Calculated properties

HSE06 predicts that MnAlF5 (manganese aluminum fluoride) (space group No. 71) ((100)-plane biaxial strain: +2.4%) has a volume of 13 Å³ per atom. Experiment gives unstrained MnAlF5 (Cmcm) a volume of 12.03 Å³/atom (diffraction).

r2SCAN gives hexagonal diamond Sn (space group P63/mmc) a lattice constant a of 4.630 Å, a lattice constant c of 7.626 Å, a density of 5.570 g/cm³, a mean distance to the nearest neighbour of 2.840 Å, a shortest distance from Sn to its first shell of neighbours of 2.840 Å and a longest distance from Sn to its first shell of neighbours of 2.854 Å. In experiments on Sn (white (β), I41/amd), the density is 7.28 g/cm³ (298 K).

SevenNet-0 (machine-learned potential) predicts that CdSn3TeSSe2 (space group No. 38) has a volume of 28 Å³ per atom.

r2SCAN predicts that LaAuO3 (lanthanum gold oxide) (space group No. 40) (remark: without LO-TO splitting) has a highest zone-center phonon frequency of 648 cm⁻¹.

LDA gives Cu2CdSnTe4 (copper cadmium tin telluride) (space group No. 121) (+2.25% axial strain in the [100] direction) a volume of 28 Å³ per atom.

r2SCAN predicts that Al2AsBi (space group No. 122) has a formation energy of -0.3 eV per atom.

r2SCAN+D3(BJ) predicts that Sb2ZrO5 (space group Cmc21) (remark: doubtful: it includes the strain energy of another functional's geometry) has a formation energy of -2.2 eV per atom.

r2SCAN+rVV10 gives body-centered cubic V a density of states within about 0.2 eV of the Fermi level of 1.675 states/eV per atom, a mean Fermi velocity of 4.146 10⁵ m/s, a Drude plasma energy (mean over directions) of 8.245 eV and a resistivity times mean free path, ρλ (mean over directions) of 3.531 10⁻¹⁶ Ω m². When it is measured, the plasma energy is 4.9 eV (295 K, Drude fit).

HSE06 predicts that Al5N4Sb (space group No. 119) has a density of states within about 0.2 eV of the Fermi level of 0.183 states/eV per atom.

r2SCAN predicts that GaAsS4 (space group No. 82) has a formation energy of -0.4 eV per atom.

LDA gives SrAl2S4 (strontium aluminum sulfide) (space group No. 97) ((110)-plane biaxial strain: -1.6%) a theoretical band gap of 3.6 eV.

MACE-MPA-0 (machine-learned potential) gives LiIrBiAsO6 (space group No. 146) a shear modulus (Hill average) of 34.39 GPa, a Young's modulus (Hill average) of 89.97 GPa, an elastic constant C11 of 151.6 GPa, an elastic constant C12 of 55.32 GPa, an elastic constant C13 of 47.38 GPa and an elastic constant C33 of 109.5 GPa.

HSE06 gives Cd6S5Se (space group No. 12) a theoretical band gap of 0.9 eV.

r2SCAN predicts that Sc2HfMn (space group P4/mmm) (remark: doubtful: it relaxed to a cell whose proportions differ from the given one's by over 8%) has a volume of 21 Å³ per atom.

r2SCAN predicts that Be2PN3 (space group No. 36) (+0.75% axial strain in the [001] direction) has a static dielectric constant of 9.

LDA gives NbRh3Ga2 (space group P4/mmm) (on the lattice of VRh3Ga2) a theoretical band gap of 0.0 eV.

HSE06 predicts that K5AuAs2 (potassium gold arsenide) (space group No. 166) (same cell size and shape as K5AuP2) has a mean distance to the nearest neighbour of 3.037 Å and a mean distance from the As site to its first shell of neighbours of 2.472 Å.

rVV10 predicts that SrOBr (space group No. 12) (at 6 GPa) (remark: without LO-TO splitting) has a highest zone-center phonon frequency of 754 cm⁻¹.

rMS-RPBEl predicts that Bi4TeSO12 (space group No. 21) has a formation energy of -1.0 eV per atom.

CHGNet 0.3.0+D3(BJ) (machine-learned potential) predicts that AlSiCN (space group P3m1) (+2.4% biaxial strain in the (0001) plane, other dimensions held) has an energy relative to the unstrained cell of 15.46 meV/atom and a mean in-plane stress, positive in tension of 8.992 GPa.

r2SCAN gives ordered GaTa0.5Nb0.5O4 (space group No. 3) a volume of 11 Å³ per atom.

HSE06 predicts that MgY2HfO6 (magnesium yttrium hafnium oxide) (space group No. 148) has a theoretical smallest direct gap of 6.066 eV.

PBEsol predicts that Sn2Ge3C (space group P3m1) (-1.2% biaxial strain in the (10-10) plane) (remark: without LO-TO splitting) has a highest zone-center phonon frequency of 597 cm⁻¹.

r2SCAN+rVV10 gives intermetallic Ba2Co2Zn (space group No. 166) a density of states within about 0.2 eV of the Fermi level of 0.495 states/eV per atom, a spin polarisation near the Fermi level of 33.62 % and a largest spin moment on one atom of 1.716 μB.

BEEF-vdW predicts that Na2AgAsS4 (space group No. 82) (remark: doubtful) has a mean electron effective mass of 1.12 electron masses.

GFN1-xTB (tight binding) predicts that ordered GaP0.2As0.6Sb0.2 (space group No. 44) has a lowest optical phonon at the zone centre (negative if imaginary) of 32.06 cm⁻¹.

WC predicts that ordered In0.25Ga0.25Al0.5Sb0.5As0.5 (space group No. 8) has a density of states within about 0.4 eV of the Fermi level of 0.427 states/eV per atom.

r2SCAN+D3(BJ) gives ZnSnS3 (zinc tin sulfide) (space group No. 148) a lattice constant a of 6.359 Å, a lattice constant c of 18.16 Å, a density of 4.391 g/cm³ and a mean distance to the nearest neighbour of 2.321 Å.

vdW-DF3-opt2 predicts that LiAgTe (lithium silver telluride) (space group No. 187) has a volume of 26 Å³ per atom.

HSE06 predicts that Co4Rh (space group I4/m) (+1% biaxial strain in the (001) plane) has a density of states within about 0.2 eV of the Fermi level of 0.470 states/eV per atom, a spin polarisation near the Fermi level of -51.15 %, a largest spin moment on one atom of 2.109 μB, an energy relative to the unstrained cell of 0.958 meV/atom and a mean in-plane stress, positive in tension of 1.101 GPa.

GW (G0W0 from r2SCAN) predicts that BeHg3S4 (space group I-42m) (-0.5% biaxial strain in the (001) plane) has a theoretical smallest direct gap of 1.315 eV.

HSE06 predicts that NaInSe2 (space group R3m) has a theoretical band gap of 1.9 eV.